DFT results

DFT (r2SCAN) predicts that rhombohedral Ti12Co14Al33 (R-3m) has a volume per atom of 13.7 Å³ per atom.
DFT (r2SCAN) predicts that trigonal Na6Zr14N21 (P-3) has a volume per atom of 13.3 Å³ per atom.
DFT (r2SCAN) gives cubic Ti8Pt8Si7Sb (F-43m) a volume per atom of 17.2 Å³ per atom.
HSEsol gives orthorhombic Sc17GaTe9S18 (Imm2) a volume per atom of 24.3 Å³ per atom.
DFT (r2SCAN) gives Li2ThGe2 (P21/m) a volume per atom of 18.9 Å³ per atom.
DFT (r2SCAN) predicts that cubic Sc4As3 (I-43d) has a volume per atom of 19.6 Å³ per atom.
HSEsol predicts that triclinic S2O5 (P1) has a volume per atom of 16.0 Å³ per atom.
DFT (r2SCAN) gives orthorhombic BaCaSn (Pnma) a volume per atom of 38.1 Å³ per atom.
DFT (r2SCAN) predicts that hexagonal MoTe (P6/m) (spin polarisation off) has a volume per atom of 40.3 Å³ per atom.
r2SCAN+D4 gives monoclinic AsSeS (C2) a volume per atom of 25.6 Å³ per atom.
DFT (r2SCAN) predicts that monoclinic NaMgAuSnO4 (P21/c) has a volume per atom of 12.3 Å³ per atom.
r2SCAN+rVV10 predicts that monoclinic Al8Sb2Te9 (P21) has a volume per atom of 31.2 Å³ per atom.
DFT (r2SCAN) predicts that tetragonal HfCuAu (P4/nmm) has a volume per atom of 16.8 Å³ per atom.
DFT (r2SCAN) predicts that KTlIn6Ga4O16 (P2/m) has a volume per atom of 12.5 Å³ per atom.
DFT (r2SCAN) gives triclinic Cs4BeAl3Ti3O12(AsO4) (P1) a volume per atom of 17.6 Å³ per atom.
DFT (r2SCAN) gives cubic Sr2GeNbO6 (Fm-3m) a volume per atom of 12.2 Å³ per atom.
r2SCAN+rVV10 predicts that orthorhombic InSbSe3 (Pnma) has a volume per atom of 27.1 Å³ per atom.
DFT (r2SCAN) gives monoclinic K2MoO4 (C2/m) a volume per atom of 18.1 Å³ per atom. When it is measured, the volume is 18.21 Å³/atom (diffraction).
DFT (r2SCAN) gives cubic ScCoRhGa (F-43m) a volume per atom of 14.1 Å³ per atom.
r2SCAN+D4 gives trigonal LiB26N26 (P-3) a volume per atom of 8.7 Å³ per atom.
r2SCAN+rVV10 predicts that rhombohedral In4Ga4(TeO6)3(AsO4)2 (R-3) has a volume per atom of 11.2 Å³ per atom.
DFT (r2SCAN) predicts that orthorhombic Y7Co6Al5 (Pmc21) has a volume per atom of 19.2 Å³ per atom.
DFT (r2SCAN) gives tetragonal MgTi4N5 (I4/m) a volume per atom of 9.5 Å³ per atom.
DFT (r2SCAN) gives rhombohedral LuSn2NbO6 (R3m) a volume per atom of 14.7 Å³ per atom.